We ran DFT (r2SCAN) on LiMo4Nd2O16Tl (#15) and found that its mean electron effective mass is 14.00 m_e.
We ran r2SCAN+U on Mg2ScUO6 (R3) and found that its mean electron effective mass is 8.50 m_e.
We ran r2SCAN+U on Rb2Ni(SeO4)2·6H2O (P21/c) and found that its mean electron effective mass is 0.62 m_e.
When PSbSr3 (#14) is calculated with r2SCAN+rVV10, the mean electron effective mass is 0.31 m_e.
When TlMnTiTe3 (P21/m) is calculated with r2SCAN+rVV10, the mean electron effective mass is 1.20 m_e.
When CdCl6MnTl2 (#148) is calculated with r2SCAN+U+rVV10, the mean electron effective mass is 0.51 m_e.
When CuSe2Y (#12) is calculated with DFT (r2SCAN), the mean electron effective mass is 0.95 m_e.
We ran r2SCAN+rVV10 on BiClTe (#156) and found that its mean electron effective mass is 0.21 m_e. In experiments on BiClTe (P63mc), the electron mass is 0.2 m_e (doped, in the basal plane, Shubnikov-de Haas oscillations).
We ran r2SCAN+rVV10 on CaCl6Zr (#163) and found that its mean electron effective mass is 7.50 m_e.
We ran DFT (r2SCAN) on BiO6SnTa (#163) and found that its mean electron effective mass is 0.48 m_e.
We ran r2SCAN+U on GaMgMoO4 (#74) and found that its mean electron effective mass is 0.47 m_e.
When EuKMo2O8 (#2) is calculated with DFT (r2SCAN), the mean electron effective mass is 45.00 m_e.